Calculated properties

Q: What does DFT-PBEsol give for NbAg (P4/nmm)?
A: The elastic constant C13 is 106.5 GPa, the elastic constant C33 is 226.8 GPa, the elastic constant C44 is 74.90 GPa and the Poisson's ratio (Hill average) is 0.349.

Q: What does DFT (LDA) give for Co₃CuAl₄ (P3m1)?
A: The density of states within about 0.2 eV of the Fermi level is 0.892 states/eV per atom, the spin polarisation near the Fermi level is -35.43 % and the largest spin moment on one atom is 1.327 μB.

In experiments on MgTiO3 (geikielite (hexagonal), R-3), the refractive index is 2.19 (mean index).
Task: estimate the DFT-PBEsol result for magnesium metatitanate (P4mm).
Answer: lowest optical phonon at the zone centre (negative if imaginary) 85.99 cm⁻¹, mean electronic relative permittivity 4.233, long-wavelength refractive index (mean over directions) 2.058 and birefringence (extraordinary less ordinary index) -0.066

Q: What does r2SCAN+rVV10 give for TiFe2Zn (P4/mmm) (on the lattice of TiFe2Cd) (remark: doubtful)?
A: The calculated band gap is 0.00 eV.

Q: What does SCAN give for LiAlSnPbO₆ (R3)?
A: The calculated smallest direct gap is 1.905 eV.

Q: What does WC give for HfCu₂ (I4/mmm) (on the lattice of HfAu2)?
A: The density of states within about 0.2 eV of the Fermi level is 0.610 states/eV per atom and the mean Fermi velocity is 2.671 10⁵ m/s.

Q: What does hybrid DFT (HSE06) give for Hg₃ZnSTe₃ (R3m)?
A: The formation energy is -0.35 eV per atom.

Q: What does N12 give for Li₄UO₅ (I4/m)?
A: The volume is 9.8 Å³ per atom.

Task: estimate the HSE12s result for NiCuAl₄ (C2/m).
Answer: volume 13.9 Å³ per atom

Q: What does hybrid DFT (HSE06) give for Sc₂ZrPd (P4/mmm) (+1% biaxial strain in the (001) plane)?
A: The calculated band gap is 0.00 eV.

Q: What does hybrid DFT (HSE06) give for K₆AsBi (P6̄m2) (-0.5% biaxial strain in the (10-10) plane)?
A: The calculated smallest direct gap is 0.558 eV, the energy relative to the unstrained cell is 0.205 meV/atom and the mean in-plane stress, positive in tension is -0.126 GPa.

Q: What does DFT (r2SCAN) give for Cd₃S₂Te (Cm)?
A: The hole mass (harmonic mean over directions) is 0.293 m_e.

Task: estimate the DFT (r2SCAN) result for LaMnTiSn₂ (I4̄m2) (remark: doubtful).
Answer: volume 24.3 Å³ per atom

Task: estimate the DFT-PBEsol result for Ca₃SiO (Imma) (-3% biaxial strain in the (010) plane).
Answer: energy relative to the unstrained cell 18.95 meV/atom and mean in-plane stress, positive in tension -5.353 GPa

Q: What does DFT (r2SCAN) give for NbMoRu2Co2 (Cm) (-1.5% biaxial strain in the (001) plane, other dimensions held)?
A: The density of states within about 0.4 eV of the Fermi level is 0.970 states/eV per atom.

Task: estimate the GLLB-SC result for beryllium sulphide (P3̄m1) (remark: doubtful).
Answer: hole mass (harmonic mean over directions) 0.689 m_e

In experiments on C34H20F4O2 (P-1), the volume is 10.09 Å³/atom (93 K, diffraction).
Q: What does rVV10 give for C₃₄H₂₀F₄O₂ (P1̄)?
A: The volume is 9.8 Å³ per atom.

Q: What does DFT-PBEsol give for strontium thioaluminate (I422) (remark: doubtful)?
A: The hole mass (harmonic mean over directions) is 1.338 m_e.

Task: estimate the MACE-MPA-0 (machine-learned potential) result for GaAl₄Sb₂As₃ (I4̄m2).
Answer: volume 25.7 Å³ per atom

Q: What does DFT (LDA) give for Pt₂Ni₂GeSi₃ (Pm)?
A: The volume is 13.5 Å³ per atom.

Q: What does hybrid DFT (HSE06) give for In2GaAlN4 (Amm2) (+1% uniaxial strain along [100], other dimensions held)?
A: The mean distance to the nearest neighbour is 1.989 Å, the shortest distance from Ga to its first shell of neighbours is 1.971 Å and the longest distance from Ga to its first shell of neighbours is 1.980 Å.

Task: estimate the DFT (r2SCAN) result for strontium hydride fluoride (P4/nmm).
Answer: volume 16.5 Å³ per atom

Q: What does DFT-PBEsol give for Ti₃ZnIn₂ (P4/mmm)?
A: The density is 7.046 g/cm³, the mean distance to the nearest neighbour is 2.823 Å, the lattice constant a is 2.924 Å, the lattice constant c is 12.10 Å and the mean distance from the Ti site to its 12 nearest neighbours is 2.901 Å.

Task: estimate the DFT (LDA) result for Tl₂Mn₃Se₄ (Fmmm) (remark: not the ground state).
Answer: net magnetic moment 1.01 μB per atom